Computed values

crystal; symmetry; method; remark; formation energy [eV/atom]; expt.
NbPt2; Immm; PET-OMat-S (machine-learned potential); -; -0.70; -
Cs2SeSO5; P1; SevenNet-l3i5 (machine-learned potential); -; -1.41; -
tetragonal Cs5AuSOSe; No. 99; DFT-HSE06; doubtful: it includes the strain energy of another functional's geometry; -1.00; -
trigonal Hf2PtS3Se3; No. 156; optB88-vdW; doubtful: it includes the strain energy of another functional's geometry; -1.14; -
orthorhombic Ca4AgAu3P4; No. 44; DFT-r2SCAN; -; -0.97; -
trigonal Zr2NbC2N; No. 164; vdW-DF-cx; doubtful: it includes the strain energy of another functional's geometry; -1.35; -
trigonal MgPd3Cu2; No. 164; r2SCAN+rVV10; -; -0.37; -
YHBrI; R3m; DFT (LDA); -; -1.86; -
orthorhombic ordered Sn0.125Ge0.625Si0.25; No. 35; DFT (LDA); -; 0.06; -
BaCl2; P-62m; DFT-r2SCAN; -; -2.95; BaCl2 (Pnma): formation enthalpy -858.5 kJ/mol (298 K, experimental value from the JANAF tables)
trigonal LaSnSbO6; No. 149; BLYP; doubtful: it includes the strain energy of another functional's geometry; -2.06; -
tetragonal CdSnS2; No. 123; DFT-PBEsol; -; -0.49; -
AgCuIn; I4mm; TM; -; 0.01; -
TiTaAgAl5; P4/mmm; DFT-PBEsol; -; -0.18; -
trigonal Ba3Au2Zn2As4; No. 164; DFT (LDA); doubtful: it includes the strain energy of another functional's geometry; -0.78; -
orthorhombic Ti2Mo; No. 69; RPA@r2SCAN; -; 0.02; -